As2 Ga5 N2 P1 (R3m) was studied in MACE-MPA-0 (machine-learned potential) (remark: without LO-TO splitting), where its maximum zone-center phonon frequency (no LO-TO splitting) equals 543 1/cm.

Within r²SCAN, Cs2 F6 Ir1 (Fm3̄m) ((111) plane strained biaxially by +1%) is found to have a net spin moment of 0.1 μ_B/atom.

Within HSE, Cu2 K1 Na1 Se1 Te1 (P3̄m1) is found to have a theoretical bandgap of 0.9 eV.

Ir7 Ni1 (Fm3̄m) (uniaxial [110] strain of -1.5%) was studied in GGA-PBEsol, where its mass per unit volume equals 21.35 g/cm³, its ⟨dNN⟩ equals 2.649 Å, its minimum distance from Ni to its nearest neighbors equals 2.649 Å, its longest center-to-vertex distance in the Ni coordination polyhedron equals 2.693 Å and its average transverse strain equals 0.370 %.

Hf4Mo (Fmmm) was studied in mBEEF, where its electronic DOS in a window of about ±0.2 eV centered on the Fermi energy equals 1.414 states/eV per atom.

Within MN15-L, AgGaO2 (Pna21) (+5.4% shear strain between [001] and [010]) is found to have a theoretical minimum direct band gap of 0.779 eV. When unstrained AgGaO2 (Pna21) is measured, the band gap is 2.19 eV (powder).

Cr1 Ni9 Rh2 (P4/mmm) was studied in HISS, where its theoretical bandgap equals 0.0 eV.

Within HSE, C2 Hf1 Ni1 (P4/nmm) is found to have a K0 of 250 GPa.

Be1 Ni2 Si1 (P4/mmm) was studied in GGA-PBEsol, where its elastic constant C13 equals 176.0 GPa, its elastic constant C33 equals 287.7 GPa, its elastic constant C44 equals 128.2 GPa and its VRH Poisson's ratio equals 0.355.

Within GGA-PBEsol, Fe1 Mn3 Nb4 (Pmmm) ((010) plane strained biaxially by -1.6%) is found to have an average volume per atom of 14 Å^3/atom.

In1 Ni4 Pt1 (P6̄m2) was studied in PBEsol+DMFT, where its max. long-lived d moment (PM state) equals 0.271 μB, its instantaneous d-shell moment (maximum over sites) equals 1.034 μB and its effective mass enhancement equals 1.840.

Mg2HgS2Te (Imm2) was studied in vdW-DF, where its hole eff. mass (directional harmonic avg.) equals 0.635 m₀.

Cu1 Ga4 In1 Se8 (P4̄2m) was studied in BLYP (remark: doubtful: the gap is so narrow that the bands may be crossed or inverted), where its theoretical minimum direct band gap equals 0.135 eV.

Within WC, Co1 Ni1 P1 (P4/nmm) is found to have an average volume per atom of 11 Å^3/atom.

Within HSE06+BSE, C2 F6 Hg2 O6 S2 (P1̄) (at p = 1.5 GPa) is found to have a ground-state direct-exciton binding energy of 1.391 eV, a lowest dipole-allowed exciton energy of 3.516 eV and a refractive index n at 589 nm with electron-hole interaction of 1.801.

Al4 Hf1 Ir5 (P4/mmm) (uniaxial [001] strain of +2.25%) was studied in PET-OMat-S (machine-learned potential), where its average volume per atom equals 15 Å^3/atom.

C2 Hf1 Zr1 (P4/mmm) was studied in LDA (remark: doubtful: it includes the strain energy of another functional's geometry), where its heat of formation equals -1.0 eV per atom.

Within GGA-PBEsol, Co2 Mn1 Pb1 (Fm3̄m) is found to have an electronic DOS in a window of about ±0.2 eV centered on the Fermi energy of 0.401 states/eV per atom, a mean magnitude of the group velocity on the Fermi surface of 4.953 10⁵ m/s and a largest local spin magnetic moment μ_spin of 3.186 μB.

Hg1 Pb2 S1 Se2 (Cmc2₁) was studied in r²SCAN50, where its theoretical minimum direct band gap equals 3.660 eV.

Within PET-OMat-S (machine-learned potential), Ni3Bi2Te2 (C2/m) is found to have a softest optical mode frequency at q = 0 (negative if unstable) of 54.76 1/cm.

C16H14IN3O2 (P1) was studied in rVV10 (remark: doubtful: the cell isn't fully relaxed), where its theoretical bandgap equals 2.8 eV.

Ir1 Rb1 S2 (P6₃/mmc) was studied in SCAN, where its electron effective mass equals 0.39 m₀.

Na1 Pb2 Rb1 Sb2 (P3m1) was studied in PET-OMat-S (machine-learned potential), where its G_Hill equals 8.71 GPa, its Hill-averaged Young's modulus equals 22.22 GPa, its elastic constant C11 equals 31.25 GPa, its elastic constant C12 equals 9.44 GPa, its elastic constant C13 equals 12.48 GPa and its elastic constant C33 equals 19.62 GPa.

Ru1 Se4 Sr2 (I4/mmm) was studied in OFR2, where its heat of formation equals -1.1 eV per atom.